Crystal; Space group; observed; Theory; Volume [Å³ per atom]
Ca₂N (dicalcium nitride); R3̄m; volume 24.02 Å³/atom (298 K, diffraction); r2SCAN+rVV10; 24